First-principles data

## orthorhombic RhBiO3 (Pnma)
evGW0 from r2SCAN results
least direct gap by evGW0: 1.66 eV

## hexagonal Cd3Mg (P6_3/mmc)
DFT-LDA results
net moment: 0.00 μB per atom

## monoclinic P2Te2O9 (Cc)
DD-r2SCANH with spin-orbit coupling results
excess of the least direct gap over the band gap by DD-r2SCANH: 0.02 eV

## tetragonal Mo2WO6 (P4_2/mnm), temperature: 300, mass of: Mo, mass: 183.8
Boltzmann equation in r2SCAN+U, with Mo's mass set to 183.8 results
mean width of the phonons, as a share of their frequency, at 300 K by the Boltzmann equation in r2SCAN+U, with one element's mass changed: 0.83 %
share of the lattice thermal conductivity that is tunnelling between modes at 300 K by the Boltzmann equation in r2SCAN+U, with one element's mass changed: 1.52 %
share of the heat-carrying phonons' scattering that is by four-phonon collisions at 300 K by the Boltzmann equation in r2SCAN+U, with one element's mass changed: 3.2 %
free path beyond which half of the heat is carried at 300 K by the Boltzmann equation in r2SCAN+U, with one element's mass changed: 118.3 nm

## tetragonal OsRb2O5 (I4mm), (100) slab
r2SCAN meta-GGA results
remark: perhaps lowered by a distortion
surface energy: 0.19 J/m²

## monoclinic Ca4Tl3O9 (C2/m)
r2SCAN meta-GGA results
largest atomic moment: 0.15 μB
magnetisation: 0.05 T
size of the spin polarisation at Fermi level: 92 %
lead of parallel spins over the best other order: 7 meV per magnetic atom

## PrMg2Rh (Cmcm)
r2SCAN meta-GGA results
shear modulus: 27 GPa
Young's modulus: 70 GPa

## monoclinic rubidium hydrosulfide (P2_1/m)
r2SCAN meta-GGA results
volume: 26.6 Å³ per atom

## monoclinic Ti3Ca2O8 (C2/m)
r2SCAN meta-GGA results
lattice thermal conductivity along a at 300 K by the Boltzmann equation in r2SCAN: 2.93 W/(m K)
lattice thermal conductivity along b at 300 K by the Boltzmann equation in r2SCAN: 3.11 W/(m K)
lattice thermal conductivity along c at 300 K by the Boltzmann equation in r2SCAN: 3.66 W/(m K)
free path beyond which half of the heat is carried at 300 K by the Boltzmann equation in r2SCAN: 22.4 nm
mean lattice thermal conductivity with one isotope of each element at 300 K by the Boltzmann equation in r2SCAN: 3.19 W/(m K)
share of the heat-carrying phonons' scattering that is by four-phonon collisions at 300 K by the Boltzmann equation in r2SCAN: 18.7 %

## cubic NiMg3O4 (Pm-3m), temperature: 300, mass of: Ni, mass: 24.3
Boltzmann equation in the hybrid HSE06, with Ni's mass set to 24.3 results
remark: without scattering by spins
mean lattice thermal conductivity at 300 K by the Boltzmann equation in HSE06, with one element's mass changed: 58.02 W/(m K)
lattice thermal conductivity in its best direction at 300 K by the Boltzmann equation in HSE06, with one element's mass changed: 58.02 W/(m K)
lattice thermal conductivity in its worst direction at 300 K by the Boltzmann equation in HSE06, with one element's mass changed: 58.02 W/(m K)
ratio of the best direction's lattice thermal conductivity to the worst's at 300 K by the Boltzmann equation in HSE06, with one element's mass changed: 1.00
mean lattice thermal conductivity with one isotope of each element at 300 K by the Boltzmann equation in HSE06, with one element's mass changed: 63.58 W/(m K)
lattice thermal conductivity along a at 300 K by the Boltzmann equation in HSE06, with one element's mass changed: 58.02 W/(m K)

## monoclinic Al14Mg3O24 (Cm)
r2SCAN meta-GGA results
remark: the crystal is unstable
energy given off in reacting with ice: 0.52 eV per molecule

## NiMn2Te4 (Fd-3m), double counting: fixed, kelvin: 600, wavelength: 532
r2SCAN+DMFT at 600 K with no U on the anions and a fixed double counting results
paramagnet's gap in DMFT's optics: 0.0 eV
reflectance at 532 nm by DMFT: 48 %
absorption coefficient at 532 nm by DMFT: 60.8 per μm
weight of the conductivity under 0.5 eV by DMFT, as a share of the bands': 101 %
solar absorptance of a metal's flat surface by DMFT: 46 %
daylight transmittance of a metal's 10 nm film by DMFT: 35 %

## tetragonal Al2ZrMg (P4/mmm)
r2SCAN meta-GGA results
theoretical band gap: 0.00 eV

## trigonal Al2CrTi3 (P-3m1)
r2SCAN, harmonic results
lowest optical phonon at Γ (negative if imaginary) by r2SCAN: 124 cm⁻¹
highest phonon at Γ without the LO shift by r2SCAN: 376 cm⁻¹
lowest phonon among the waves that double the cell (negative if imaginary) by r2SCAN: 100 cm⁻¹
most imaginary phonon (negative, or 0 if there is none) by r2SCAN: 0 cm⁻¹
top of the phonon spectrum by r2SCAN: 380 cm⁻¹
mean phonon frequency by r2SCAN: 244 cm⁻¹

## tetragonal pentavanadium trisilicide (I4/mcm)
r2SCAN, from the Fermi surface results
mean plasma frequency: 1.99 eV
lab value: plasma energy 2.9 eV (Drude fit to optical constants)

## tetragonal Cu4Pd (P4_2/m), (122) slab
r2SCAN meta-GGA results
surface energy: 1.53 J/m²

## monoclinic CuAs2O6 (C2/m)
Boltzmann equation in the hybrid HSE06 results
remark: without scattering by spins
ratio of the best direction's lattice thermal conductivity to the worst's at 300 K by the Boltzmann equation in HSE06: 2.43
lattice thermal conductivity in its worst direction at 300 K by the Boltzmann equation in HSE06: 8.95 W/(m K)
mean lattice thermal conductivity in HSE06 at 300 K: 16.75 W/(m K)

## cubic Zn3CdTe4 (P-43m), temperature: 300, mass of: Cd, mass: 65.4
Boltzmann equation in r2SCAN+rVV10, with Cd's mass set to 65.4 results
mean lattice thermal conductivity at 300 K by the Boltzmann equation in r2SCAN, with one element's mass changed: 10.35 W/(m K)
lattice thermal conductivity in its best direction at 300 K by the Boltzmann equation in r2SCAN, with one element's mass changed: 10.35 W/(m K)
lattice thermal conductivity in its worst direction at 300 K by the Boltzmann equation in r2SCAN, with one element's mass changed: 10.35 W/(m K)
ratio of the best direction's lattice thermal conductivity to the worst's at 300 K by the Boltzmann equation in r2SCAN, with one element's mass changed: 1.00
mean lattice thermal conductivity with one isotope of each element at 300 K by the Boltzmann equation in r2SCAN, with one element's mass changed: 10.60 W/(m K)
mean width of the phonons, as a share of their frequency, at 300 K by the Boltzmann equation in r2SCAN, with one element's mass changed: 1.11 %

## cubic NiTiSb (F-43m)
r2SCAN+rVV10 results
bulk modulus: 138 GPa

## rhombohedral Pd2Y3 (R-3)
linear response in PBEsol results
electron-phonon coupling λ: 0.65

## cubic BiPdNd (F-43m)
r2SCAN+rVV10 results
density: 9.77 g/cm³
energy above competing phases: -115 meV/atom

## BaTa2O6 (P-31m)
HSE06 hybrid DFT results
theoretical least direct gap: 6.13 eV
theoretical band gap with spin-orbit coupling: 5.92 eV
lab value: BaTa2O6 (orthorhombic): band gap 4.1 eV; BaTa2O6 (tetragonal, P4/mbm): band gap 3.8 eV

## orthorhombic CdMgSeS (Pna2_1), temperature: 600, bands: hse06, carriers: electrons, doping: 19
r2SCAN's bands fitted to HSE06's (with spin-orbit coupling) results
band gap of the bands used, in HSE06 with spin-orbit coupling: 2.82 eV

## tetragonal PdLa2BaO5 (P4/mbm)
r2SCAN meta-GGA results
shear modulus: 52 GPa
Young's modulus: 137 GPa

## rhombohedral Sn2BaP2 (R-3m), temperature: 300, mass of: P, mass: 119.0
Boltzmann equation in r2SCAN+rVV10, with P's mass set to 119 results
remark: without scattering by electrons
lattice thermal conductivity along b at 300 K by the Boltzmann equation in r2SCAN, with one element's mass changed: 4.31 W/(m K)
lattice thermal conductivity along c at 300 K by the Boltzmann equation in r2SCAN, with one element's mass changed: 2.68 W/(m K)

## Cs2MnTe2 (Ibam), (010) surface
r2SCAN meta-GGA results
surface energy: 0.12 J/m²

## orthorhombic CdCu2SiTe2S2 (Fmm2)
r2SCAN+rVV10 results
net moment: 0.00 μB per atom

## tetragonal AlIn2As3 (I-4m2)
HSE06 hybrid DFT results
theoretical least direct gap: 1.13 eV

## monoclinic CsCrS2O8 (C2/m)
a symmetry test for piezoelectricity results
largest harvesting figure e31,f²/ε: 0.0 GPa
hydrostatic piezoelectric coefficient: 0.0 pC/N
largest piezoelectric shear coefficient: 0.0 pC/N
largest coupling of a shear thickness vibration: 0.0 %

## orthorhombic Mo5Ta6Ti (Cmmm)
the Boltzmann equation for a metal (r2SCAN, scaled by Ziman's formula, with PBEsol's spin-orbit correction) results
phonon-limited resistivity at 77 K by Ziman's formula: 3.25 μΩ cm

## monoclinic In2Pd2La (P2_1/m)
r2SCAN meta-GGA results
resistivity at 300 K: 48.8 μΩ cm

## orthorhombic Ga6Fe6Nd (Immm)
r2SCAN+DMFT at 600 K with a fixed double counting results
resistivity's change with a tenth of the assumed scattering rate: 6 %
paramagnet's power factor at 600 K by DMFT: 0.1 μW/(cm K²)
paramagnet's electronic thermal conductivity at 600 K by DMFT: 9.7 W/(m K)